DFT results

formula & space group & system & theory & remark & result & experiment \\
\hline
MnGaNO & Pca2$_{1}$, orthorhombic & - & r²SCAN & not the ground state & density 5.184 g/cm³; mean distance to the nearest neighbour 1.964 Å; lattice constant a 5.683 Å; lattice constant b 6.607 Å; lattice constant c 5.278 Å; mean distance from the Mn site to its 4 nearest neighbours 2.084 Å & - \\
Hf$_{2}$Nb$_{2}$WC$_{5}$ & R3m, rhombohedral & pressurized to 1.5 GPa & GGA-PBEsol & - & density of states within about 0.4 eV of the Fermi level 0.291 states/eV per atom & - \\
Pb$_{2}$CdTe$_{3}$ & I4/mmm, tetragonal & - & SevenNet-0 (machine-learned potential) & - & bulk modulus 29 GPa & - \\
Sc$_{4}$IrNi$_{2}$Zn & R-3m, rhombohedral & [1-100] axis strained uniaxially by -0.5% & MACE-MPA-0 (machine-learned potential) & - & energy relative to the unstrained cell 0.164 meV/atom; uniaxial stress, positive in tension -0.626 GPa & - \\
SrPdIn & Pnma, orthorhombic & - & SevenNet-l3i5 (machine-learned potential) & - & volume 25.7 Å³ per atom & - \\
SiS$_{2}$ & I4/mcm, tetragonal & - & r²SCAN+D3(BJ) & - & electron effective mass 0.84 electron masses & - \\
SbAlO3 & Cm & - & r²SCAN & - & onset of strong absorption (10 per μm) 4.053 eV; reflectance at 589 nm 14.62 %; refractive index at 589 nm 2.238; extinction coefficient at 589 nm 0.000; refractive index at 193 nm 2.334; extinction coefficient at 193 nm 1.132 & - \\
CuS2O7 & P-1 & - & B3PW91 & - & computed band gap 3.87 eV & - \\
RhIrNi$_{2}$Al$_{4}$ & Pmm2, orthorhombic & - & GGA-PBEsol & - & computed band gap 0.00 eV & - \\
CuMoFe$_{2}$Pt$_{4}$ & P4/mmm, tetragonal & +1.5% (001) biaxial strain & PBEsol+SOC & - & magnetic moment 0.85 μB per atom & - \\
YGe$_{3}$ & Cmcm, orthorhombic & pressurized to 6 GPa & HSE & - & density of states within about 0.2 eV of the Fermi level 0.276 states/eV per atom & - \\
AgCuMgSiS$_{4}$ & I-4, tetragonal & - & r²SCAN & - & volume 20.0 Å³ per atom & - \\
Al7As4Sb3 & R3 & - & r²SCAN & - & density 3.969 g/cm³; mean distance to the nearest neighbour 2.509 Å; lattice constant a 11.01 Å; lattice constant c 10.20 Å; mean distance from the Al site to its 4 nearest neighbours 2.553 Å & - \\
C7H6N4S3 & P-1 & - & PET-MAD-S 1.6+D3(BJ) (machine-learned potential) & - & volume 12.1 Å³ per atom & volume = 12.04 Å³/atom (100 K, diffraction) \\
Ba$_{2}$AsTaO$_{6}$ & Fm-3m, cubic & - & r²SCAN & - & electron effective mass 0.69 electron masses & - \\
PbSb2O6 & P-31m & - & rSCAN & - & hole mass (harmonic mean over directions) 0.673 m_e & - \\
FeCo$_{5}$Li$_{2}$ & I4/mmm, tetragonal & [100] axis strained uniaxially by -1.6% & r²SCAN & - & magnetic moment 1.35 μB per atom & - \\
ordered Ga$_{0.8}$Al$_{0.2}$As$_{0.6}$Sb$_{0.4}$ & Imm2, orthorhombic & - & GGA-PBEsol & doubtful: the gap is so narrow that the bands may be inverted & hole mass (harmonic mean over directions) 0.058 m_e & - \\
EuGe$_{3}$ & P6$_{3}$/mmc, hexagonal & - & GGA-PBEsol & - & volume 20.3 Å³ per atom & - \\
MgCdHfO$_{4}$ & Imma, orthorhombic & - & HSE & doubtful: it includes the strain energy of another functional's geometry & formation energy -2.72 eV per atom & - \\
LaBiIn$_{2}$O$_{6}$ & Pmn2$_{1}$, orthorhombic & +1% (010) biaxial strain & r²SCAN & - & onset of strong absorption (10 per μm) 3.789 eV; reflectance at 589 nm 16.36 %; refractive index at 589 nm 2.358; extinction coefficient at 589 nm 0.000; refractive index at 193 nm 2.208; extinction coefficient at 193 nm 1.357 & - \\
InGaSe3 & P63/mmc & - & HSEsol & - & computed band gap 0.00 eV & - \\
ordered Ga$_{0.75}$Al$_{0.25}$As$_{0.75}$Sb$_{0.25}$ & R3m, rhombohedral & +1.2% (0001) biaxial strain & HSE & - & lattice constant a 4.144 Å; lattice constant c 40.01 Å; density 4.878 g/cm³; mean distance to the nearest neighbour 2.485 Å; shortest distance from Al to its first shell of neighbours 2.509 Å; longest distance from Al to its first shell of neighbours 2.665 Å & - \\
Cu$_{3}$AsS$_{3}$Se & Cm, monoclinic & -0.75% (010) biaxial strain & r²SCAN & - & longest distance from S to its first shell of neighbours 2.296 Å; strain normal to the (010) plane 0.638 % & - \\